Simulation summary

TiTaMo2 [P4mm] was studied in r2SCAN, where its calculated bandgap energy equals 0.00 eV.
Within PBE, Nb$_{3}$Ta [Fm$\bar{3}$m] is found to have a density of states N(E) averaged over approximately E$_{F}$ ± 0.4 eV of 1.386 states/eV per atom, an ω$_{max}$(Γ) of the simulation cell of 203.9 cm⁻¹ and an alloy formation energy referenced to the Im$\bar{3}$m phases of niobium and tantalum of -0.213 meV per atom.
Ag (+4.5% [001]/[110] shear strain) was studied in PBEsol, where its electron-phonon coupling constant λ equals 0.123 and its electron mean free path at room temperature equals 52.45 nm. In experiments on unstrained Ag (Fm-3m), the electron–phonon coupling constant is 0.11 (tunnelling).
LiPN2 [I-42d] (+2% uniaxial strain along [100], other dimensions held) was studied in AM05, where its calculated direct band gap equals 4.638 eV.
Within PBEsol, BeTe [F$\bar{4}$3m] (ε$_{biax}$ = +3.6% in the (110) plane) is found to have a V/N of 23.3 Å³/atom.
antifluorite Be$_{2}$C (ε$_{biax}$ = +1.6% in the (001) plane) was studied in PET-OMAD-S (machine-learned potential), where its V/N equals 6.9 Å³/atom. When unstrained Be2C (Fm-3m) is measured, the volume is 6.77 Å³/atom (diffraction).
B2 CsI was studied in r²SCAN+D3(BJ), where its V/N equals 47.6 Å³/atom. As measured, CsI (Pm-3m) has a volume of 47.62 Å³/atom (diffraction).
Within MEAM (force field), Al$_{2}$NiCo [P4/mmm] is found to have a mixing enthalpy with respect to Pm$\bar{3}$m NiAl and Pm$\bar{3}$m CoAl of 68.23 meV per atom.
Within PET-OMat-S (machine-learned potential), WZrC$_{2}$ [P$\bar{6}$m2] is found to have a V/N of 11.5 Å³/atom.
AlBN$_{2}$ [P$\bar{4}$m2] (ε$_{biax}$ = +1.5% in the (001) plane) was studied in PBEsol, where its a-axis lattice constant equals 2.838 Å, its c-axis lattice parameter equals 4.086 Å, its crystallographic density D$_{x}$ equals 3.321 g/cm³, its ⟨d$_{NN}$⟩ equals 1.705 Å, its shortest B–X distance (X in the first shell) equals 1.657 Å and its longest B–X distance (X = first-shell neighbor) equals 1.657 Å.
cubic perovskite MgCsF$_{3}$ was studied in PBEsol, where its lowest zone-center optical phonon frequency (negative if imaginary) equals 150.3 cm⁻¹, its isotropic average of the lattice thermal conductivity tensor at room temperature equals 3.635 W m⁻¹ K⁻¹ and its orientation-averaged phonon thermal conductivity at room temperature for isotopically pure material equals 3.650 W m⁻¹ K⁻¹.
Within PET-OMAD-S (machine-learned potential), NaTl-type AlLi is found to have a V/N of 15.8 Å³/atom.